First-principles data

BiScO3 (P3m1) by PBEsol -> theoretical bandgap energy 1.21 eV
CdHgSeTe (R3m), +3% biaxial strain in (0001), no Poisson relaxation by PET-MAD-S 1.6 (machine-learned potential) (remark: without LO-TO splitting) -> highest Γ-point phonon frequency 147 cm⁻¹
L12 TiAl3 by MACE-MPA-0 (machine-learned potential) -> B0 115 GPa; vs experiment: TiAl3 (I4/mmm): bulk modulus = 97 GPa (ultrasonic pulse echo)
GaB5N4P2 (Amm2), at 4.5 gigapascals by PBE+D3(BJ) -> mean atomic volume 10.6 Å³ per atom
ZrCoAs (P-42m) by PBE -> average DOS within approximately ±0.4 eV of the Fermi level 0.551 states/eV per atom, energy per atom referenced to the F-43m atomic arrangement 408.6 meV/atom
CrCuSeTe (P3m1), uniaxially strained by +1.6% along [0001] by MACE-MPA-0 (machine-learned potential) -> strain energy Es 0.663 meV/atom, tension-positive uniaxial stress 0.653 GPa
Fe3GaO6 (R3) by PBE -> harmonic average of the effective mass of holes over crystal directions 1.799 m₀, maximum local spin moment 3.780 μB
KNi2In9 (P6/mmm), +1% (11-20) biaxial strain by PBEsol -> average DOS within approximately ±0.4 eV of the Fermi level 0.345 states/eV per atom, strain energy Es 1.213 meV/atom, average in-plane normal stress (+ tensile, − compressive) 0.864 GPa
Cd2Mg3S3Se2 (R3m) by MACE-MPA-0 (machine-learned potential) -> B0 48 GPa
BaTi3O6 (P4/mmm) by MACE-MPA-0 (machine-learned potential) -> mean atomic volume 12.3 Å³ per atom
SnPbSeTe (P4/mmm) by PBEsol -> ΔHf -0.38 eV atom⁻¹
CdSO4 (Cmcm) by PBEsol -> static k value 9.5
HfSe2, two-dimensional crystal, isotropic in-plane strain of +1.6% by PBE+SOC -> theoretical lowest direct band-gap energy E_dir 1.244 eV
GeSc4Te7 (P-3m1) by PBE -> electron effective mass 0.60 m₀
CuPt-ordered GaAlAs2 by r2SCAN+D3(BJ) -> mean atomic volume 22.5 Å³ per atom
Rb2AgMnF6 (Fm-3m), uniaxially strained by -0.8% along [111] by PET-OMat-S (machine-learned potential) -> mean atomic volume 16.8 Å³ per atom
W2Mo2S5Se3 (P3m1), +3.6% (0001) biaxial strain by r2SCAN+D3(BJ) -> lowest zone-centre optic mode frequency (negative when imaginary) 17.12 cm⁻¹
HfW2VSi4 (Pm) by LDA (remark: doubtful: it includes the strain energy of another functional's geometry) -> ΔHf -0.31 eV atom⁻¹
HfZrGe2O8 (Pm) by PBE -> D_calc 6.630 g cm⁻³, average nearest-neighbor distance 1.962 Å, lattice parameter along the a axis 4.660 Å, unit-cell parameter b 3.110 Å, lattice parameter c 9.383 Å, angle between the a and c axes of the conventional cell 90.04 degrees
MgH2SeO5 (C2/c), constrained to the MgH2SO5 lattice by r2SCAN (remark: without LO-TO splitting) -> highest Γ-point phonon frequency 3229 cm⁻¹
Pb2RuSnO6 (I4/m) by r2SCAN -> average DOS within approximately ±0.2 eV of the Fermi level 0.258 states/eV per atom, spin polarization near EF -95.76 %, maximum local spin moment 1.481 μB
Pd2NiPtGe4 (Pm), -1.6% (001) biaxial strain by SevenNet-0 (machine-learned potential) -> mean atomic volume 15.7 Å³ per atom
Fe2Co2PtNi (Amm2) by PBE -> average DOS within approximately ±0.4 eV of the Fermi level 0.958 states/eV per atom, spin polarization near EF -59.14 %, maximum local spin moment 2.792 μB
Cr2PBr2I (Pmm2), [100]–[001] shear strain: +4.5% by rev-vdW-DF2 -> average DOS within approximately ±0.2 eV of the Fermi level 0.318 states/eV per atom, spin polarization near EF 99.92 %, maximum local spin moment 3.212 μB, strain energy Es 1.324 meV/atom, shear stress τ 0.379 GPa
ZrS2 (P42/nmc) by r2SCAN (remark: without LO-TO splitting) -> highest Γ-point phonon frequency 379 cm⁻¹; vs experiment: ZrS2 (1T trigonal, P-3m1): highest zone-centre phonon = 334 cm⁻¹ (300 K, micro-Raman spectroscopy)
PdNiGe2 (Pmc21), uniaxially strained by -1.5% along [010] by PBEsol -> average DOS within approximately ±0.2 eV of the Fermi level 0.251 states/eV per atom, strain energy Es 1.349 meV/atom, tension-positive uniaxial stress -1.659 GPa
CdBi5 (P-62m), at 6 gigapascals by optB88-vdW (remark: doubtful) -> average DOS within approximately ±0.2 eV of the Fermi level 0.553 states/eV per atom
L12 Pt3Ag (Pm-3m) by LDA -> lowest zone-centre optic mode frequency (negative when imaginary) 127.3 cm⁻¹
B4N3P (Imm2) by PBE+D3(BJ) (remark: doubtful) -> harmonic average of the effective mass of holes over crystal directions 0.437 m₀
GaSc2InN4 (P4/mmm) by SevenNet-0 (machine-learned potential) -> mean atomic volume 11.6 Å³ per atom
NiZnSn2 (P-3m1), -3% biaxial strain in the (0001) plane, other dimensions held by PBEsol -> total density of states (TDOS) at EF 0.355 states/eV per atom, average electron speed at the Fermi level 9.395 10⁵ m/s, average in-plane normal stress (+ tensile, − compressive) -7.525 GPa
Al2CO (F-43m) by BLYP -> theoretical bandgap energy 0.00 eV